First-principles data

According to r2SCAN, trigonal KTlCl$_2$ (P-3m1) (remark: without LO-TO splitting) has a highest optical phonon frequency at Γ of 160 cm⁻¹.
At the GFN1-xTB (tight binding) level, GeSi3 (R3m) (+1.5% biaxial strain in the (0001) plane) (remark: without LO-TO splitting) shows a highest optical phonon frequency at Γ of 418 cm⁻¹. In the lab, Si0.75Ge0.25 (diamond-type random alloy, Fd-3m) shows a highest zone-centre phonon of 502 cm⁻¹ (film, 300 K, Raman scattering).
At the PET-MAD-S 1.6+D3(BJ) (machine-learned potential) level, trigonal WCrS$_2$Se$_2$ (P3m1) ((0001) plane strained biaxially by -3%) (remark: without LO-TO splitting) shows a highest optical phonon frequency at Γ of 466 cm⁻¹.
At the PET-OMAD-S (machine-learned potential) level, tetragonal TaTiAl$_2$ (I4/mmm) (remark: without LO-TO splitting) shows a highest optical phonon frequency at Γ of 317 cm⁻¹.
At the MACE-MPA-0 (machine-learned potential) level, rhombohedral Sn$_2$Ge$_7$Si (R3m) (remark: without LO-TO splitting) shows a highest optical phonon frequency at Γ of 336 cm⁻¹.
At the PBEsol level, orthorhombic lithium selenate (Cmcm) (remark: without LO-TO splitting) shows a highest optical phonon frequency at Γ of 878 cm⁻¹.
At the PET-OMat-S (machine-learned potential) level, trigonal MgZnO$_2$ (P3m1) (remark: without LO-TO splitting) shows a highest optical phonon frequency at Γ of 516 cm⁻¹.
At the MACE-MPA-0 (machine-learned potential) level, monoclinic Ga$_2$GeSiO$_7$ (Cm) (remark: without LO-TO splitting) shows a highest optical phonon frequency at Γ of 1001 cm⁻¹.